| compound | space group | theory | mean atomic volume [Å³/atom] | expt. |
|---|---|---|---|---|
| FeRuTa2O8 | Imm2 | r2SCAN+U | 11.2 | - |
| FeAsS | P21/c | r2SCAN | 14.2 | volume 14.62 Å³/atom (diffraction) |